When monoclinic C6H8N2O2 (#14) (at 2 GPa) is calculated with r²SCAN+D3(BJ), the hole mass (harmonic mean over directions) is 2.221 m_e. We ran r2SCAN on trigonal BaOsSbO6 (#149) and found that its volume is 15.7 Å³/atom. When tetragonal Sr4Sb2S (#139) is calculated with HSE06, the calculated band gap is 1.46 eV. When monoclinic Ta2NbRe4 (#12) is calculated with optB86b-vdW, the volume is 16.0 Å³/atom. When tetragonal IrNi3Cu3 (#107) is calculated with PBEsol, the density is 11.57 g/cm³, the mean distance to the nearest neighbour is 2.475 Å, the lattice constant a is 2.556 Å, the lattice constant c is 24.55 Å and the mean distance from the Ir site to its 12 nearest neighbours is 2.615 Å. We ran r²SCAN+D3(BJ) on orthorhombic tetrabromomethane (#43) and found that its formation energy is -0.02 eV/atom. We ran PET-OMat-S (machine-learned potential) on rhombohedral CrOsCo4Al2 (#166) and found that its bulk modulus is 212 GPa. We ran HSE06 on monoclinic zinc metavanadate (#5) (-1% uniaxial strain along [100]) and found that its calculated band gap is 4.10 eV. As measured, ZnV2O6 (C2) has an optical gap of 2.09 eV (from a Tauc plot for an indirect gap, at an unstated temperature, by diffuse reflectance, on a powder). We ran HSE06 on monoclinic K2CP2 (#12) and found that its mean distance from the P site to its first shell of neighbours is 1.643 Å. We ran PBEsol on orthorhombic Zr2HgAl (#65) and found that its formation energy is -0.39 eV/atom. We ran PBEsol on monoclinic sodium metathioantimonite (#15) (started as P-1) and found that its energy relative to the C2/m structure is -10.75 meV/atom. We ran r2SCAN on orthorhombic Bi2Se3 (Pnma) (+1.5% biaxial strain in the (001) plane) and found that its lattice constant a is 12.54 Å, its lattice constant b is 4.198 Å, its lattice constant c is 11.51 Å, its density is 7.177 g/cm³, its mean distance to the nearest neighbour is 2.772 Å and its shortest distance from Se to its first shell of neighbours is 2.712 Å. When Bi2Se3 (Pnma) is measured, a = 11.83, b = 4.09, c = 11.62 Å (diffraction, on the paper's own axes). When unstrained Bi2Se3 (hexagonal, R-3m) is measured, the density is 7.5 g/cm³ (298 K). We ran rev-vdW-DF2 on AlSe2 (P-1) (on the lattice of AlS2) and found that its bulk modulus is 50 GPa. When orthorhombic scandium orthotantalate (#65) (+1% uniaxial strain along [010]) is calculated with PBEsol, the volume is 11.9 Å³/atom. When orthorhombic ZrRuSi (#62) (on the lattice of TiRuSi) is calculated with r2SCAN, the mean distance to the nearest neighbour is 2.478 Å and the mean distance from the Zr site to its 16 nearest neighbours is 2.959 Å. We ran rVV10 on orthorhombic carbon bisulfide (#64) and found that its formation energy is 0.13 eV/atom.